Q: What does HSE12s give for tetragonal LaGa2Sb in P4/mmm?
A: The calculated E_g is 0.00 eV.

Q: What does r2SCAN+D4 give for orthorhombic CuAlSeTe in I212121?
A: The calculated E_g is 1.23 eV.

Task: estimate the evGW@r2SCAN result for tetragonal NaAgCdGeSe4 in I-4.
Answer: calculated E_g 2.21 eV

Task: estimate the HSE12s result for monoclinic ordered InP0.5Sb0.5 in C2/m.
Answer: calculated E_g 0.00 eV

Q: What does PBEsol give for trigonal AgInRuH6 in P312?
A: The calculated E_g is 0.21 eV.

Task: estimate the TASK result for rhombohedral Li2CaPbBr6 in R3.
Answer: calculated E_g 5.21 eV

Q: What does LDA give for ZrSnSi2CGe3 in Cm?
A: The calculated E_g is 0.00 eV.

Task: estimate the LDA result for monoclinic Hg2OTe in Cm.
Answer: calculated E_g 0.00 eV

Q: What does LAK give for hexagonal Mo4GeC2Sb in P-6m2 (using the Nb4GeC2Sb cell parameters)?
A: The calculated E_g is 0.00 eV.

Task: estimate the HSE06 result for orthorhombic ordered Ga0.75Al0.25N in Amm2.
Answer: calculated E_g 3.52 eV
In experiments on Ga0.75Al0.25N (alloy), the optical gap is 4.2 eV (film, nanostructure, 10 K, approximate absorption edge, waveguide layer in GaN quantum dot heterostructure, photoluminescence excitation).

Q: What does HSE06 give for rhombohedral MgO (magnesia) in R3m?
A: The calculated E_g is 5.24 eV.
Measurements on MgO (Fm-3m) find a band gap of 8.0 eV (probably optical gap).

Q: What does HSE06 give for rhombohedral Sc2S3 (scandium sesquisulfide) in R-3?
A: The calculated E_g is 2.44 eV.
In the lab, Sc2S3 (Fddd) shows a band gap of 2.8 eV.

Q: What does HSE06+D3(BJ) give for Sr2SnI6 in C2/m (+3% biaxial strain in the (001) plane)?
A: The calculated E_g is 2.88 eV.

Q: What does HSEsol give for hexagonal La2Ni2GaAs in P-6m2?
A: The calculated E_g is 0.00 eV.

Q: What does GAM give for tetragonal Ba2As in I4/mmm?
A: The calculated E_g is 0.00 eV.

Task: estimate the HISS result for Pt5Tl in Cmmm.
Answer: calculated E_g 0.00 eV

Q: What does r2SCAN give for CrN in P-6m2 (on the lattice of MoN)?
A: The calculated E_g is 0.00 eV.

Q: What does PBEsol give for trigonal NiIr2 in P-3m1 (using the RuIr2 cell parameters)?
A: The calculated E_g is 0.00 eV.

Q: What does HSE06 give for InZrF5 in Imm2?
A: The calculated E_g is 4.45 eV.

Q: What does HSEsol give for Ga3B2As4Sb in R3m?
A: The calculated E_g is 0.00 eV.

Q: What does HSE06 give for orthorhombic ordered Cd0.25Zn0.75S in Amm2?
A: The calculated E_g is 2.85 eV.
Measurements on Cd0.25Zn0.75S (alloy, P63mc) find a band gap of 3.2 eV (film, optical absorption).

Q: What does DD-r2SCANH+SOC give for rhombohedral Zn2Ga2O5 in R3m?
A: The calculated E_g is 4.02 eV.

Task: estimate the GW (G0W0@HSE06) result for Co4As3PSeS3 in R3.
Answer: calculated E_g 2.26 eV

Q: What does rVV10 give for rhombohedral TiZrVSe6 in R3?
A: The calculated E_g is 0.00 eV.